Simulation summary

formula & symmetry & theory & volume per atom [Å³ per atom] & measured \\
\hline
Tl$_{2}$Ba$_{4}$Cu$_{2}$HgO$_{10}$ & I4/mmm & r2SCAN+U & 17.0 & volume = 16.53 Å³/atom (diffraction) \\
K3TmSc2O6 & C2/m & DFT-r2SCAN & 14.2 & - \\
Nb$_{2}$V$_{3}$P$_{2}$ & C2/m & DFT-r2SCAN & 14.1 & - \\
Na3AsSe3 & P213 & r2SCAN+rVV10 & 24.4 & - \\
GdNiAl$_{4}$Ge$_{2}$ & R-3m & DFT-r2SCAN & 18.6 & - \\
Ca$_{3}$Y$_{2}$Pt$_{4}$ & P2$_{1}$/c & DFT-r2SCAN & 23.1 & - \\
ordered CoSb$_{0.5}$As$_{0.5}$ & Pmmn & DFT-r2SCAN & 15.1 & - \\
Zr$_{2}$Ta$_{3}$Fe & P6$_{3}$/mmc & DFT-r2SCAN & 18.8 & - \\
Na$_{4}$Tb$_{3}$BiS$_{8}$ & R-3m & DFT-r2SCAN & 23.1 & - \\
Cu$_{3}$Au$_{4}$In & I4/mmm & DFT-r2SCAN & 15.7 & - \\
Mg$_{6}$Pt$_{2}$Sn & Immm & DFT-r2SCAN & 20.6 & - \\
Ba$_{3}$Pd$_{4}$Al$_{7}$ & C2/m & DFT-r2SCAN & 22.9 & - \\